Crystal & Symmetry & System & Functional & Remark & Volume [A^3/atom] & observed \\
\hline
Cl4CuGa & P2/m, #10 & - & r2SCAN+D3(BJ) & - & 21 & Cl4CuGa (P-42c): volume = 24.90 Å³/atom (288 K, diffraction) \\
LaNO2Ti & Pmma, #51 & - & DFT (r2SCAN) & - & 12 & - \\
HgSeTeZn & R3m, #160 & - & Stillinger-Weber (force field) & - & 28 & - \\
WS2 (tungsten(IV) sulfide) & P21/c, #14 & - & PET-OMAD-S (machine-learned potential) & - & 17 & WS2 (R3m): volume = 17.74 Å³/atom (diffraction) \\
CdS4Sc2 & Aem2, #39 & - & MACE-MPA-0 (machine-learned potential) & - & 27 & - \\
CoNi2O4 spinel & Fd-3m, #227 & - & DFT-PBEsol & doubtful & 9 & - \\
GaInSb2 & P3m1, #156 & - & DFT (LDA) & - & 31 & - \\
marcasite-type ruthenium diphosphide & Pnnm, #58 & (100) plane strained biaxially by +3% & DFT-PBEsol & - & 15 & unstrained RuP2 (Pnnm): volume = 14.42 Å³/atom (diffraction) \\
AlB7P8 & P-6m2 & at 3 GPa & PBE+D3(BJ) & - & 15 & - \\
S2SnZr & R-3m, #166 & P = 2 GPa & MACE-MPA-0 (machine-learned potential) & - & 22 & - \\
Cl6PbTi & R3, #146 & - & PBE+D3(BJ) & - & 27 & - \\
WC-type molybdenum monophosphide & - & (0001) plane strained biaxially by +2.4% & DFT-PBEsol & - & 15 & unstrained MoP (P-6m2): volume = 14.35 Å³/atom (diffraction) \\